DFT (PBE) predicts that orthorhombic CaGeB3 (space group Cmmm, No. 65) has a calculated energy band gap of 0.00 eV.
HSE06 hybrid DFT predicts that h-samarium manganite (remark: 4f levels left out) has a calculated min. direct gap of 2.56 eV.
rev-vdW-DF2 predicts that triclinic (SO2)(SCl3)(SO3Cl) (space group P1, No. 1) has a mass per unit volume of 2.11 g/cm³ and a formation energy ΔE_cp relative to the most competing phases of 55 meV per atom.
HSE06 hybrid DFT gives La4GeTeS2Br2 (space group R3m) a calculated energy band gap of 0.86 eV.
r2SCAN+rVV10 gives orthorhombic sodium cuprate(III) (space group Cmcm, No. 63) a volume per atom of 12.6 Å^3/atom. Measurements on NaCuO2 (C2/m) find a volume of 11.45 Å³/atom (diffraction).
DFT (PBE) predicts that Sb (space group P6/mmm) has an E_form of 0.25 eV atom⁻¹. As measured, Sb (amorphous, IV, explosive) has a formation enthalpy of 2.54 kcal/mol, or 0.11 eV/atom (298 K, relative to crystalline Sb III).
r2SCAN+rVV10 predicts that orthorhombic CsAgMg2Te3 (space group Ama2, No. 40) has an E_form of -0.87 eV atom⁻¹.
DFT (PBE) gives monoclinic Gd2ZnTiO6 (space group P2_1/c, No. 14) a volume per atom of 11.9 Å^3/atom.
r2SCAN+rVV10 predicts that orthorhombic strontium iodide (space group Pnma, No. 62) has a mass per unit volume of 4.95 g/cm³, a formation energy ΔE_cp relative to the most competing phases of 20 meV per atom and an atomisation energy per atom of 3.54 eV atom⁻¹. Experiment gives SrI2 (Pbca) a density of 4.4 g/cm³ (298 K) and a cohesive energy of 3.23 eV per atom (heats of formation).
r2SCAN meta-GGA predicts that Fe3Pb (space group Pm-3m) has a largest site-resolved magnetic moment of 2.88 μ_B, a volume magnetization μ_0M of 1.60 T, a Fermi-level spin polarization magnitude of 28 % and an energy of the lowest non-ferromagnetic order relative to the ferromagnetic state of 152 meV per magnetic atom.
HSE06 hybrid DFT predicts that fluorite thoria has a calculated energy band gap of 6.11 eV. Experiment gives it a band gap of 5.4 eV (fluorite (cubic), single crystal, spectroscopic ellipsometry).
r2SCAN+rVV10 predicts that tetragonal Ba2CrO3I (space group P4/nmm, No. 129) has an E_form of -2.60 eV atom⁻¹.
r2SCAN meta-GGA gives rhombohedral Ti4NH3 (space group R-3m, No. 166) a volume per atom of 9.2 Å^3/atom.
r2SCAN+U predicts that monoclinic RbNaCoO3 (space group C2/c, No. 15) has a largest site-resolved magnetic moment of 2.14 μ_B, a volume magnetization μ_0M of 0.00 T and an energy of the lowest non-ferromagnetic order relative to the ferromagnetic state of -21 meV per magnetic atom.
DFT (PBE) predicts that tetragonal RbCdAs (space group P4/nmm, No. 129) has a volume per atom of 30.6 Å^3/atom.
r2SCAN+U predicts that rhombohedral NiFe5O8 (space group R-3m, No. 166) has a mass per unit volume of 5.18 g/cm³ and a formation energy ΔE_cp relative to the most competing phases of 18 meV per atom.